Calculated properties

crystal	space group	system	method	remark	top zone-centre optical mode [cm⁻¹]	experiment
mercury zinc sulfide HgZnS₂	P3m1, #156	(0001) biaxial strain, ε = -1.2%	PBEsol	without LO-TO splitting	330	-
CoGePtSi	Pmn2₁, #31	-	MACE-MPA-0 (machine-learned potential)	without LO-TO splitting	413	-
gallium aluminum phosphide GaAlP₂	P4̄m2, #115	-	PBE	without LO-TO splitting	423	-
strontium silver silicide SrAg₂Si₂	I4/mmm, #139	(001) biaxial strain, ε = +1%	PET-MAD-S 1.6 (machine-learned potential)	without LO-TO splitting	406	-
strontium hafnium oxide Sr₂HfO₄	I4/mmm, #139	lattice fixed to that of Sr₂TiO₄	PBEsol	without LO-TO splitting	829	-
potassium magnesium antimonide KMgSb	P4/nmm, #129	lattice fixed to that of KMgBi	PET-OMat-S (machine-learned potential)	without LO-TO splitting	245	-
CoBr2	-	sheet	PBEsol	without LO-TO splitting	209	-
hafnium tin oxide HfSnO₄	Cmmm, #65	uniaxial [100] strain of +3%, laterally clamped	PBE	without LO-TO splitting	711	-
Mg3Sb2	P-3m1	+1.6% uniaxial strain along [0001], other dimensions held	PET-OMat-S (machine-learned potential)	without LO-TO splitting	234	-
TiVSi2	Pmm2	-	LDA	without LO-TO splitting	454	-
AlB2-type HfB2	P6/mmm	-	r2SCAN	without LO-TO splitting	824	-
tungsten molybdenum nitride WMoN₂	P3̄m1, #164	-	PET-OMat-S (machine-learned potential)	without LO-TO splitting	568	-
LaAl₂ (lanthanum dialuminide)	Fd3̄m, #227	lattice fixed to that of CaAl₂	PBEsol	without LO-TO splitting	354	-
Br₃ClK₄	Im3̄m, #229	-	MACE-MPA-0 (machine-learned potential)	without LO-TO splitting	118	-
AsBa₂Br₂Cs	P6̄m2, #187	-	r2SCAN	without LO-TO splitting	159	-
chalcopyrite copper gallium diselenide	-	ε_[001] = -0.5%, uniaxial	PBEsol+D3(BJ)	without LO-TO splitting	258	unstrained CuGaSe2 (chalcopyrite, I-42d): highest zone-centre phonon 273 cm⁻¹ (single crystal, E mode, Raman)
potassium copper vanadium nitride KCuVN₂	P4̄m2, #115	-	SevenNet-0 (machine-learned potential)	without LO-TO splitting	389	-
cubic perovskite CaF₃Tl	-	-	LDA	without LO-TO splitting	466	-
hafnium tungsten oxide Hf₃WO₈	Pmmm, #47	-	MACE-MPA-0 (machine-learned potential)	without LO-TO splitting	660	-
indium monotelluride-II	-	P = 2 GPa	PBE+D3(BJ)	without LO-TO splitting	102	-
beta-indium monoselenide	P6₃/mmc, #194	(0001) biaxial strain, ε = +0.8%	PBE+D3	without LO-TO splitting	224	unstrained InSe (P63/mmc): highest zone-centre phonon 227 cm⁻¹ (micro-Raman at room temperature)
rock-salt TiN	Fm-3m	-	rSCAN	without LO-TO splitting	518	-
WS₂ (tungsten disulfide)	-	sheet	LAK	without LO-TO splitting	431	-
AsAuO₆Zr₂	P4/mmm, #123	-	MACE-MPA-0 (machine-learned potential)	without LO-TO splitting	698	-